First-principles data

compound, symmetry, case, observed, method, remark, result
orthorhombic HfO2, "Pbcn, #60", -, HfO2 (P21/c): volume = 11.53 Å³/atom (diffraction), r2SCAN, -, volume per atom 12.3 Å3/atom
hexagonal Nb3S4, "P6_3/m, #176", -, -, r2SCAN, -, density of states within about 0.4 eV of the Fermi energy 0.417 states/eV per atom
tetragonal Cu5ScSn2, "P4/mmm, #123", "Hf_{Sc}, 1 in every 4 substituted", -, r2SCAN, -, substitution energy 0.59 eV
monoclinic Ca3P3STe2Y3, "Cm, #8", -, -, AM05, doubtful, CBM effective mass 0.31 m0